Simulation summary

When ordered Cu₂Zn₀.₅Hg₀.₅SnSe₃Te (Cm) (+3% uniaxial strain along [010]) is calculated with DFT (PBEsol), the calculated band gap is 0.00 eV.
We ran PBEsol+DMFT on Mn₃Pt₂Fe₃ (R3̄m) (remark: not the ground state) and found that its calculated band gap is 0.00 eV.
We ran HSE06 hybrid DFT on W3Hf2Ta3C8 (P2/m) and found that its calculated band gap is 0.00 eV.
We ran AM05 on ordered HfPtZn₀.₇₅Cd₀.₂₅ (P1̄) (+1.2% biaxial strain in the (010) plane) and found that its calculated band gap is 0.00 eV.
When InAlPAs (Pmm2) is calculated with GW (G0W0 from PBE), the calculated band gap is 1.70 eV.
When In2Al3AsP4 (R3m) (+1.6% biaxial strain in the (0001) plane) is calculated with M08-HX, the calculated band gap is 3.56 eV.
We ran HSE06 hybrid DFT on chalcopyrite magnesium germanium phosphide and found that its calculated band gap is 2.13 eV. Measurements on MgGeP2 (sphalerite, F-43m) find a band gap of 2.0 eV.
When Ti₄NiGaN₂ (P6̄m2) (-1.5% uniaxial strain along [1-100]) is calculated with LAK, the calculated band gap is 0.00 eV.
We ran r2SCAN+rVV10 on ZrTiPd2Si4 (Pm) and found that its calculated band gap is 0.00 eV.
We ran HSE06 hybrid DFT on Sn8S4SeTe3 (C2/m) (+1% uniaxial strain along [001]) and found that its calculated band gap is 0.00 eV.
We ran r2SCAN+D3(BJ) on Hf3S5Se (Cm) (+1.5% shear strain between [010] and [100]) and found that its calculated band gap is 1.24 eV. Experiment gives unstrained Hf3S5Se (alloy, P-3m1) a band gap of 1.73 eV (300 K, optical absorption edge).
We ran HSE06 hybrid DFT on MnP-type iridium monosilicide and found that its calculated band gap is 0.00 eV.
When In4B3P7 (Imm2) is calculated with HSE06 hybrid DFT, the calculated band gap is 1.11 eV.
We ran HSE06 hybrid DFT on Pt2NiPdSe8 (P-1) (on the lattice of Pt2NiPdS8) and found that its calculated band gap is 0.00 eV.
When Mn₂Ni₂Au (P4/mbm) (on the lattice of Ti2Ni2Au) is calculated with HISS, the calculated band gap is 0.00 eV.
We ran r2SCAN+rVV10 on Ta₂CoNiSi₂ (R3̄m) and found that its calculated band gap is 0.00 eV.
When C14 TiCr2 (P63/mmc) (-2.25% biaxial strain in the (10-10) plane, other dimensions held) is calculated with HSE06 hybrid DFT, the calculated band gap is 0.00 eV.
We ran DFT-LDA on FePtF₆ (R3̄) and found that its calculated band gap is 0.00 eV.
When Ni₂In₃ (P3̄m1) (-2.4% uniaxial strain along [0001]) is calculated with HSE06 hybrid DFT, the calculated band gap is 0.00 eV.
When Au₂CuAlTe₄ (Aem2) (at 1 GPa) is calculated with HSE06 hybrid DFT, the calculated band gap is 0.00 eV.
We ran HSE06 hybrid DFT on La₂Hf₂O₅Se₂ (I4/mmm) and found that its calculated band gap is 2.82 eV.
We ran B1WC on CsKZnPb (Ama2) (on the lattice of CsKCdPb) and found that its calculated band gap is 0.73 eV.
We ran M06-SX on strontium peroxide (SrO₂) (C2/c) (+2.25% shear strain between [010] and [001]) and found that its calculated band gap is 5.57 eV.
We ran HSE06 hybrid DFT on Al₄TaC₅ (I4/m) and found that its calculated band gap is 0.00 eV.